Compound; Space group; Case; Theory; Remark; Volume per atom [A^3/atom]; experimental value
HfTiLi₂; P4mm; -; r²SCAN; -; 19.8; -
Ti₄FeCd; P4/mmm; -; PBEsol; -; 15.7; -
Sn2TeSe6; P-31m; -; r2SCAN+D3(BJ); -; 27.0; -
KNaGe₂H₆; Pm; -; r²SCAN; -; 15.6; -
Ba₃CaS₄; P4/mmm; -; r²SCAN; -; 31.0; -
In5P4Sb; I-4; -; r²SCAN; -; 27.4; -
NiB₂; P6₃/mmc; -; rVV10; -; 8.2; -
BeCu2SnTe4; I-42m; -; r2SCAN+rVV10; -; 26.6; -
Sr₂GeSe₃; P3̄m1; -; PBEsol; -; 27.2; -
KRbAl₂S₄; Pm; -; r2SCAN+D3(BJ); doubtful: it relaxed to a cell whose proportions differ from the given one's by over 8%; 28.2; -
ScAlO₃; R3̄; -; LDA; -; 9.7; ScAlO3 (Pnma): volume = 9.30 Å³/atom (293 K, diffraction)
Na₂GeBr₂Cl₂; Cmmm; -; r²SCAN; -; 26.8; -
Be₄ZrTi; Immm; -; SOGGA; -; 12.2; -
In₃AlP₄; R3m; -; r2SCAN+SOC; -; 24.4; -
PdTeSe; P2₁/c; uniaxially strained by +1.6% along [010]; rVV10; -; 23.9; -
CsTaO₃; R3̄; -; r²SCAN; -; 18.1; -